compound & symmetry & case & method & remark & result & experimental value \\
\hline
antifluorite Li$_{2}$Te & #225 & - & GW (G₀W₀@PBE) & - & calculated band gap E$_{g}$ 3.82 eV & - \\
Cu$_{3}$PSe$_{4}$ & #31 & +0.5% biaxial strain in the (100) plane & HSEsol & - & calculated minimum direct band gap 1.050 eV & Cu3PSe4 (Pmn21): optical gap 1.4 eV (at room temperature, by diffuse reflectance, on a powder) \\
Pb$_{2}$SrHfO$_{6}$ & #225 & - & SevenNet-l3i5 (machine-learned potential) & without LO-TO splitting & maximum zone-center phonon frequency (no LO-TO splitting) 683 cm-1 & - \\
ordered PtS$_{0.75}$Se$_{1.25}$ & #156 & P3m1 order with 12% unlike pairs & rev-vdW-DF2 & - & volume 19.6 A^3/atom & - \\
InAl2BP4 & P3m1 & -0.75% uniaxial strain along [0001] & GGA-PBEsol & - & strain energy E$_{s}$ 0.674 meV atom⁻¹; uniaxial stress (+ tensile, − compressive) -1.444 GPa & - \\
ordered Mg$_{0.25}$Cd$_{0.25}$Zn$_{0.5}$O & #38 & - & PBEsol+D3(BJ) & doubtful: it includes the strain energy of another functional's geometry & E$_{f}$ -1.59 eV/atom & - \\
ordered GaP$_{0.5}$As$_{0.5}$ & #8 & - & GGA-PBE & - & E$_{f}$ -0.39 eV/atom & - \\
V$_{2}$MnCoSb$_{2}$ & #160 & - & MACE-MPA-0 (machine-learned potential) & - & elastic stiffness c44 61.31 GPa & - \\
In$_{2}$GeSiO$_{7}$ & #8 & - & GGA-PBEsol & - & volume 12.5 A^3/atom & - \\
AsSb3Se3Te3 & Cm & at 6 GPa & PBE+D3(BJ) & - & volume 24.7 A^3/atom & - \\
Hf$_{5}$SiN$_{8}$ & #166 & - & GLLB-SC & - & calculated minimum direct band gap 2.846 eV & - \\
Ca$_{4}$Bi$_{2}$PN & #38 & - & PET-MAD-S 1.6 (machine-learned potential) & - & volume 26.6 A^3/atom & - \\
FeCoSn$_{2}$ & #191 & - & GGA-PBE & - & E$_{f}$ -0.06 eV/atom & - \\
GeBi$_{2}$Te$_{4}$ & #119 & - & LAK & - & calculated band gap E$_{g}$ 0.00 eV & GeBi2Te4 (alloy, R-3m): band gap 0.18 eV (10 K, photon-energy-dependent ARPES) \\
Sc$_{2}$AlY$_{3}$N$_{6}$ & #10 & - & GGA-PBEsol & - & wavenumber of the lowest-lying optical phonon at the Brillouin zone centre (negative if imaginary) 53.32 cm-1 & - \\
WSSe & P-3m1 & - & PBE+rVV10L & - & E$_{f}$ -0.71 eV/atom & - \\